First-principles data

Cd4SSeTe2 in Amm2 by PBEsol -> total-energy difference E − E(ordered Pmm2) 1.661 meV atom⁻¹
rock-salt TlCl, (110) plane strained biaxially by -1% by GW (G₀W₀@r2SCAN) -> computed Eg (direct) 3.672 eV [observed: unstrained TlCl (CsCl structure, Pm-3m): smallest direct gap = 3.41 eV (4.2 K, X6+ to X6-)]
FeB in I41/amd, under an applied pressure of 10 GPa by PET-OMat-S (machine-learned potential) -> V/N 7.7 Å³ per atom [observed: FeB (Pnma) at ambient pressure: volume = 8.23 Å³/atom (300 K, diffraction)]
InB3AsSb3 in Amm2 by r2SCAN (remark: doubtful: the gap is so narrow that the bands may be crossed or inverted) -> computed Eg (direct) 0.117 eV
ScBi3Sb2Te9 in P3m1 by SevenNet-l3i5+D3(BJ) (machine-learned potential) (remark: without LO-TO splitting) -> top zone-centre optical mode 217 cm^-1
ordered Cd0.75Zn0.25Se in C2/m by HSE06 -> computed Eg (direct) 0.976 eV
LaNi2O4 in I41/a by rMS-RPBEl -> magnetic moment per atom 0.14 μ_B/atom
Li2HgSnS2Se2 in Fmm2 by revTPSS -> V/N 24.7 Å³ per atom
Cs2H2SSe in P-1, P-1 ordering, 100% unlike pairs by r2SCAN (remark: doubtful: this method may have relaxed the cell to another structure than the given one) -> total-energy difference E − E(ordered P1) -1.166 meV atom⁻¹
Nb2MoAl7Co in Cm by vdW-DF2 -> mean density of states in a window of roughly ±0.4 eV centred on EF 0.500 states/eV per atom
In4PAsSb2 in Amm2, under an applied pressure of 1 GPa by r2SCAN -> computed band gap 0.00 eV
BaMoPO6 in P312 by r2SCAN -> Hill shear modulus 46.14 GPa, Hill-averaged Young's modulus 122.5 GPa, elastic tensor component C11 261.0 GPa, elastic tensor component C12 144.9 GPa, elastic tensor component C13 55.50 GPa, elastic tensor component C33 133.7 GPa
CsUAuTe3 in Cmcm by PBEsol -> V/N 33.9 Å³ per atom
La2PtNi3 in R-3m, cell parameters taken from Ca2PtNi3 by MACE-MPA-0 (machine-learned potential) -> elastic tensor component C44 37.12 GPa, ν (Hill average) 0.376, polycrystalline longitudinal elastic wave velocity vl 4.362 km s⁻¹, polycrystalline transverse sound velocity 1.946 km s⁻¹, θD from elastic constants 257.9 K
UIrAl in P-62m by LDA -> heat of formation -0.50 eV per atom
FeCo2InN in P4/mmm by PET-OMat-S (machine-learned potential) -> Hill shear modulus 87.19 GPa, Hill-averaged Young's modulus 217.4 GPa, elastic tensor component C11 276.3 GPa, elastic tensor component C12 88.79 GPa, elastic tensor component C13 77.11 GPa, elastic tensor component C33 250.1 GPa
LaZn2GeC in Cmcm, +1.6% biaxial strain in the (001) plane by r2SCAN -> distance from carbon to the furthest atom in its first coordination sphere 1.974 Å, εzz (z normal to the (001) plane) -1.317 %
NaCdF3 in R3c by PBEsol -> V/N 14.3 Å³ per atom
cubic perovskite KNbO3 by AFQMC -> compression modulus 201 GPa [observed: KNbO3 (orthorhombic, Amm2): bulk modulus = 143 GPa (300 K, isothermal, Murnaghan fit up to 12 GPa, X-ray diffraction under pressure)]
CaGeTe2 in P4/mmm by vdW-DF-cx (remark: doubtful: the differences between the cells may be largely numerical noise or rounding) -> compression modulus 46 GPa
fcc Ru, (111) plane strained biaxially by +1% by MACE-MPA-0 (machine-learned potential) -> V/N 14.3 Å³ per atom [observed: unstrained Ru (P63/mmc): volume = 13.55 Å³/atom (diffraction)]
ordered Ge1.5Si1.5C in Pm, (001) plane strained biaxially by +1.5%, remaining dimensions unchanged by PBEsol -> mean density of states in a window of roughly ±0.2 eV centred on EF 0.196 states/eV per atom, E_strain 5.093 meV atom⁻¹, average in-plane stress (σxx + σyy)/2 (tensile > 0) 3.596 GPa
HfMoSn2Se8 in C2/m by HSE06 -> maximum spin magnetic moment on a single atom 1.660 Bohr magnetons
Pb2In2S3Po2 in P-3m1, (0001) plane strained biaxially by +2.4%, remaining dimensions unchanged by BEEF-vdW -> E_strain 7.054 meV atom⁻¹, average in-plane stress (σxx + σyy)/2 (tensile > 0) 1.633 GPa
RuAl4Ni5 in P3m1 by HISS -> mean density of states in a window of roughly ±0.2 eV centred on EF 0.291 states/eV per atom, degree of spin polarisation around EF -15.11 %, maximum spin magnetic moment on a single atom 1.209 Bohr magnetons
Mg3ZnS3Te in Pm by HSE06 -> computed Eg (direct) 2.901 eV, median of the energy distribution of optical transitions 7.258 eV
Zn2Ga3AlO8 in R-3m by r2SCAN (remark: doubtful) -> directionally averaged hole effective mass (harmonic mean) 1.851 m0
InS in P41212 by PBEsol -> photon energy at which the absorption coefficient reaches 10 μm⁻¹ 2.191 eV, reflectivity at 589 nm 31.13 %, n at 589 nm 3.502, optical extinction coefficient at a wavelength of 589 nm 0.271, n at 193 nm 1.301, optical extinction coefficient at a wavelength of 193 nm 1.609
IrF4 in Fdd2, (100) plane strained biaxially by +1% by r2SCAN -> maximum spin magnetic moment on a single atom 0.698 Bohr magnetons, E_strain 0.045 meV atom⁻¹, average in-plane stress (σxx + σyy)/2 (tensile > 0) 0.499 GPa
MgLuNi2P2 in P-3m1, cell parameters taken from MgLaNi2P2 by r2SCAN -> compression modulus 68 GPa
Fe4IrAl5 in P4/mmm, +1.6% biaxial strain in the (001) plane by MGGAC -> mean density of states in a window of roughly ±0.2 eV centred on EF 0.666 states/eV per atom, degree of spin polarisation around EF -57.62 %, maximum spin magnetic moment on a single atom 2.302 Bohr magnetons
UPtAs2 in P4/nmm by PET-OMat-S (machine-learned potential) (remark: without LO-TO splitting) -> top zone-centre optical mode 205 cm^-1